Formula	Symmetry	Case	Theory	Remark	Result	expt.
ferroelectric lithium tantalate	R3c	-4.5% biaxial strain in the (0001) plane	LDA	-	computed direct gap E_g,dir 3.760 eV	unstrained LiTaO3 (R3c): smallest direct gap 4.9 eV (298 K)
Fe3Ni2	P4/mmm	+2% biaxial strain in the (001) plane	PBEsol	-	net magnetization 1.8 μB/atom	unstrained Fe0.6Ni0.4 (alloy, Fm-3m): saturation moment per atom 1.78 μB (magnetisation)
Pb2MgSeTe2	P-3m1	-	LDA	-	CBM effective mass 0.23 m_e	-
VReSe4	P-6m2	on the lattice of WReSe4	PBE+D3(BJ)	-	average nearest-neighbor distance ⟨d_NN⟩ 2.500 Å; average distance from the V site to its 6 nearest neighbors 2.476 Å	-
CaMn2SbBi	P3m1	-0.8% uniaxial strain along [11-20]	PBEsol	-	net magnetization 0.0 μB/atom	-
HfO2	P42/nmc	-3% biaxial strain in the (001) plane	PBE	doubtful; without LO-TO splitting	highest-frequency Γ mode without LO–TO splitting 722 cm^-1	unstrained HfO2 (P21/c): highest zone-centre phonon 773 cm⁻¹ (Raman scattering)
SnSi5C4Ge2	P3m1	+3% biaxial strain in the (10-10) plane, other dimensions held	PBE	doubtful	strain energy E_s 23.78 meV/atom	-
BP (boron phosphide)	P63/mmc	+0.5% uniaxial strain along [1-100]	LDA	-	volume per atom 15 Å3/atom	unstrained BP (F-43m): volume 11.68 Å³/atom (diffraction)
ZnCdSeTe	Pmm2	+2% uniaxial strain along [010]	PET-OMat-S (machine-learned potential)	-	volume per atom 30 Å3/atom	-
Fe4Ni2Ge5	C2/m	-	PBE	-	net magnetization 0.1 μB/atom	-
alpha-iron	-	-	WC	-	net magnetization 2.1 μB/atom	saturation moment per atom 2.22 μB (ground state)
Ag3CuBr4	R-3m	-	PBE	-	volume per atom 24 Å3/atom	-